Computed values

## hexagonal ZrTaB₄ (space group P6/mmm)
r²SCAN results
bulk modulus B: 278 GPa

## trigonal CaMg₂Bi₂ (space group P-3m1)
r²SCAN results
bulk modulus B: 39 GPa
experimental value: bulk modulus 36 GPa (resonant ultrasound spectroscopy)

## inverse perovskite Sc₃AlN
GGA-PBE results
bulk modulus B: 109 GPa

## monoclinic Mg₂Ir₂Ge (space group C2/c)
r²SCAN results
bulk modulus B: 117 GPa

## monoclinic MnSeO₄·H₂O (space group C2/c)
r2SCAN+U results
bulk modulus B: 42 GPa

## tetragonal MgBeSi (space group P4/nmm)
r²SCAN results
bulk modulus B: 82 GPa

## TiVAl2 (space group P4/mmm)
r²SCAN results
bulk modulus B: 137 GPa

## tetragonal NbN₂ (space group I4/mcm)
r²SCAN results
bulk modulus B: 339 GPa